Computed values

Compound & Space group & Case & Theory & Remark & Theoretical E_gap [eV] & experiment \\
\hline
hexagonal GaO3Sc & P63cm, hexagonal & - & r2SCAN & - & 3.93 & - \\
ZnTe & F-43m & - & DD-r²SCANH with spin-orbit coupling & - & 2.29 & band gap 2.26 eV \\
Na4Al3Ge3O12Cl & P-43n & - & HSE06 & - & 6.00 & - \\
Sr2ZnWN4 & P21/m & - & HSE06 & - & 2.87 & - \\
cubic H6LuNaOs & F-43m, cubic & - & HSE06 & - & 4.21 & - \\
rhombohedral MgPdPrZn3 & R3m, rhombohedral & - & r2SCAN & 4f levels left out & 0.00 & - \\
tetragonal ordered Mg0.5Hg0.5Se & P-4m2, tetragonal & - & HSE06 & - & 1.51 & - \\
orthorhombic K4MgO4Zn & Pbam, orthorhombic & start: r²SCAN & GW (G0W0 from r²SCAN) & - & 4.86 & - \\
PbFCl-type calcium fluorobromide & - & - & G0W0 with spin-orbit coupling & - & 8.01 & - \\
monoclinic lead formate & P21/c, monoclinic & - & HSE06 & - & 4.92 & - \\
monoclinic LiSbSe2 & Cm, monoclinic & - & HSE06 & - & 0.38 & - \\
trigonal BeNOSc & P3m1, trigonal & - & DD-r²SCANH & - & 4.39 & - \\